With r2SCANh, we obtain for LiRhSeS (P-3m1) an enthalpy of formation of -0.98 eV atom⁻¹.
With r2SCAN+rVV10, we obtain for orthorhombic SrMgSbAs (Imm2) an enthalpy of formation of -0.98 eV atom⁻¹.
With r2SCAN, we obtain for LaRuB4 (Cmmm) an enthalpy of formation of -0.52 eV atom⁻¹.
With r2SCAN+rVV10, for one domain at 0 K, we obtain for KSbP2S6 (P21) an absolute value of the piezoelectric charge constant d$_{33}$ along the c axis of 0.0 pC/N.
With PBEsol, at 300 K with vibrations, we obtain for cubic Sr$_4$Bi$_3$ (I$\bar{4}$3d) an atomic volume at 300 K with phonon contributions (PBEsol) of 36.74 Å³/atom. When it is measured, the volume is 36.81 Å³/atom (diffraction).
With r2SCAN, we obtain for tetragonal Zr$_2$Co (I4/mcm) a net magnetic moment μ of 0.00 μB/atom.
Calculations on chalcopyrite MgSiAs$_2$ with an optimally tuned hybrid with spin-orbit coupling yield a calculated band gap of 1.97 eV. In the lab, it shows a band gap of 1.83 eV.
Calculations on orthorhombic Nd$_3$Bi$_7$ (Cmmm) with PBEsol, Reuss's bound at 300 K yield a PBEsol Reuss bulk modulus K$_R$ at 300 K of 55 GPa.